Formula	Symmetry	Case	Method	Remark	Result	measured
tetragonal NiPtCo2Cu2	P4/mmm	-0.5% (001) biaxial strain	PBEsol	-	magnetic moment per atom 0.7 μB/atom	-
trigonal IrTeBr	P3m1	-	rev-vdW-DF2	-	volume per atom 25 A^3/atom	-
tetragonal trilithium niobate (Li3NbO4)	I4/mmm	-	r²SCAN	-	lowest zone-center optical phonon frequency (negative if imaginary) -149.5 cm-1; mean clamped-ion dielectric constant 4.510; polarization-averaged long-wavelength refractive index 2.124	-
monoclinic ordered Ge0.8Sn0.2	C2/m	-	HSE06	doubtful: it includes the strain energy of another functional's geometry	heat of formation 0.0 eV per atom	-
rhombohedral Pt3O8	R-3	-	SevenNet-0 (machine-learned potential)	without LO-TO splitting	top zone-centre optical mode 618 cm-1	-
orthorhombic PTaO4	Amm2	-	MACE-MPA-0+D3(BJ) (machine-learned potential)	-	heat of formation -2.4 eV per atom	-
monoclinic elemental phosphorus (P)	P2/m	under uniaxial strain of +0.5% in the [010] direction	r²SCAN+D3(BJ)	-	total energy per atom referenced to zero strain 0.277 meV atom⁻¹; axial stress under uniaxial loading (tensile positive) 0.895 GPa	-
antiperovskite PbSr3O	Pm-3m	-	PBEsol+D3(BJ)	-	volume per atom 26 A^3/atom	volume 27.32 Å³/atom (diffraction)